With r²SCAN+rVV10, we obtain for Cs2NaGaI6 in I4/m a volume of 40.5 Å³/atom.

With r²SCANh, we obtain for Ba2NH in P-3m1 a volume of 23.0 Å³/atom. Measurements on Ba2NH (R-3m) find a volume of 23.97 Å³/atom (293 K, diffraction).

With r²SCAN+rVV10, we obtain for cubic BaMoO3 a volume of 13.2 Å³/atom.

Calculations on NaAgO2 in Pnma with r²SCAN+rVV10 yield a volume of 12.5 Å³/atom.

With r²SCAN+rVV10, we obtain for CsAsS2O8 in P1 a volume of 15.3 Å³/atom.

Calculations on Li5H3 in P-3m1 with rev-vdW-DF2 yield a volume of 10.8 Å³/atom.

Calculations on Na2SiO3 in Cmc21 (no spin) with r²SCAN yield a volume of 12.7 Å³/atom. Experiment gives Na2SiO3 (Cmc21) a volume of 12.58 Å³/atom (diffraction).

With r²SCAN, we obtain for ScZrS2 in P63/mmc a volume of 17.9 Å³/atom.

Calculations on Zr6AuIn in Fm-3m with r²SCAN yield a volume of 21.6 Å³/atom.

Calculations on AgCrGeS4 in C2/m with r²SCAN yield a volume of 21.3 Å³/atom.

Calculations on BeO in Pnma with r²SCAN yield a volume of 7.7 Å³/atom. Measurements on BeO (P63mc) find a volume of 6.90 Å³/atom (diffraction).

Calculations on Ni2RhSb in P4/mmm with GGA-PBE yield a volume of 13.9 Å³/atom.